Calculated properties

Ni2SnBi (P-6m2)
functional: DFT (PBEsol)
remark: doubtful
mean Fermi speed: 6.143 10⁵ m/s

CaTlBi (F-43m, No. 216)
functional: DFT (LDA)
mean Fermi speed: 6.082 10⁵ m/s

Sb (Pm-3m, No. 221)
functional: DFT (LDA)
mean Fermi speed: 15.94 10⁵ m/s

TiS2 (P-3m1, No. 164), (0001) in-plane biaxial strain of +0.5%
functional: PBE+D3(BJ)
mean Fermi speed: 3.235 10⁵ m/s
strain energy: 0.315 meV atom⁻¹
avg. in-plane stress (+ = tension): 0.846 GPa

CdIn (P-6m2, No. 187)
functional: PW91
remark: doubtful
mean Fermi speed: 12.67 10⁵ m/s

InGaNSb (R3m, No. 160)
functional: DFT (PBE)
remark: doubtful
mean Fermi speed: 3.990 10⁵ m/s

CdAl (R-3m, No. 166)
functional: DFT (LDA)
remark: doubtful
mean Fermi speed: 13.59 10⁵ m/s

AuTlTe2 (I-4m2), -0.75% biaxial strain in the (001) plane
functional: revPBE
mean Fermi speed: 6.564 10⁵ m/s

NbAg (P63/mmc, No. 194), at the lattice parameters of NbCu
functional: DFT (PBE)
mean Fermi speed: 3.021 10⁵ m/s

Ag (Fm-3m, No. 225)
functional: DFT (PBEsol)
mean Fermi speed: 14.11 10⁵ m/s
isotropic shear modulus μ (Hill approximation): 35.36 GPa
E_VRH: 96.62 GPa
elastic stiffness coefficient c11: 145.3 GPa
elastic stiffness coefficient c12: 107.8 GPa
elastic stiffness coefficient c44: 53.93 GPa
experiment: shear modulus = 28.6 GPa, Young's modulus = 75 GPa (annealed), C11 = 119 GPa (single crystal), C12 = 93.4 GPa (A1, single crystal, 298 K, adiabatic), C44 = 44 GPa (fcc, single crystal)

MoVN2 (P4/mmm, No. 123)
functional: DFT (PBEsol)
mean Fermi speed: 4.403 10⁵ m/s

Ni2NH (P-4m2, No. 115), under an applied pressure of 8 GPa
functional: DFT (PBEsol)
mean Fermi speed: 1.823 10⁵ m/s

Heusler TiCo2Sn (Fm-3m), at 4.5 GPa
functional: DFT (LDA)
mean Fermi speed: 1.959 10⁵ m/s
maximum local spin moment: 0.825 μ_B
experiment: TiCo2Sn (Fm-3m) at ambient pressure: ordered moment = 1.03 μB (for Co, Moment per Co)

CoFe (P21/m, No. 11)
functional: optB88-vdW
remark: doubtful
mean Fermi speed: 3.025 10⁵ m/s

hcp La (P63/mmc, No. 194)
functional: DFT (PBEsol)
mean Fermi speed: 3.587 10⁵ m/s

SiSn (R-3m)
functional: DFT (PBEsol)
remark: doubtful
mean Fermi speed: 4.822 10⁵ m/s

SbSe3 (P4/mmm, No. 123)
functional: PBE+D3(BJ)
remark: doubtful
mean Fermi speed: 10.56 10⁵ m/s

ordered MnS0.5Te0.5 (R-3m, No. 166)
functional: DFT (PBEsol)
mean Fermi speed: 2.250 10⁵ m/s
maximum local spin moment: 3.681 μ_B

HfZrN2 (P-6m2)
functional: DFT (r2SCAN)
remark: doubtful
mean Fermi speed: 4.749 10⁵ m/s

L12 Ni3Pt
functional: DFT (PBE)
remark: doubtful
mean Fermi speed: 2.423 10⁵ m/s

EuAu2Sn (Fm-3m, No. 225), (110) in-plane biaxial strain of +2.4%
functional: DFT (PBEsol)
mean Fermi speed: 3.143 10⁵ m/s
maximum local spin moment: 6.613 μ_B
strain energy: 6.616 meV atom⁻¹
avg. in-plane stress (+ = tension): 1.904 GPa

InBSb2 (R3m, No. 160), under an applied pressure of 1.5 GPa
functional: AM05
remark: doubtful
mean Fermi speed: 4.726 10⁵ m/s

Hg (P6/mmm, No. 191), -0.8% [0001] uniaxial strain
functional: PBE+D3
mean Fermi speed: 10.46 10⁵ m/s

simple cubic Ge (Pm-3m, No. 221)
functional: TPSS
remark: doubtful
mean Fermi speed: 14.64 10⁵ m/s

InGaP2 (R-3m)
functional: vdW-DF-cx
remark: doubtful
mean Fermi speed: 6.813 10⁵ m/s

NbWMo (P3m1, No. 156), (0001) in-plane biaxial strain of -1%
functional: DFT (PBE)
mean Fermi speed: 7.705 10⁵ m/s

ThCo2 (P6/mmm, No. 191)
functional: r2SCAN+rVV10
mean Fermi speed: 1.490 10⁵ m/s

SrSn2 (P6/mmm, No. 191)
functional: DFT (LDA)
remark: doubtful
mean Fermi speed: 7.175 10⁵ m/s

NiAg3 (P4/mmm, No. 123)
functional: DFT (PBEsol)
mean Fermi speed: 5.326 10⁵ m/s

Al2Sn (I4/mmm, No. 139), at the lattice parameters of Al2Pb
functional: PBE+D3(BJ)
mean Fermi speed: 12.04 10⁵ m/s

ordered EuS0.5Te0.5 (P4/mmm, No. 123)
functional: SCAN
mean Fermi speed: 1.350 10⁵ m/s
maximum local spin moment: 6.650 μ_B

Al (Im-3m)
functional: DFT (r2SCAN)
remark: doubtful
mean Fermi speed: 16.78 10⁵ m/s